Zn substituting for Ga (4-fold site) in Ba2CuGa3Ge4 in C222 (1 in 9) was studied in GGA-PBEsol, where its DOS near E_F (about ±0.4 eV) equals 0.293 states/eV per atom.

HfTiPdCu in P4mm was studied in PET-OMat-S (machine-learned potential), where its volume equals 16 Å^3/atom.

Within rigid-ion Morse (force field), CaSiO3 in Cmcm is found to have a volume of 10 Å^3/atom. As measured, CaSiO3 (P-1) has a volume of 12.56 Å³/atom (diffraction).

Te substituting for S (5-fold site) in Sc3S4 in P-1 (1 in 16) was studied in GGA-PBEsol, where its ΔE_sub equals 1.9 eV.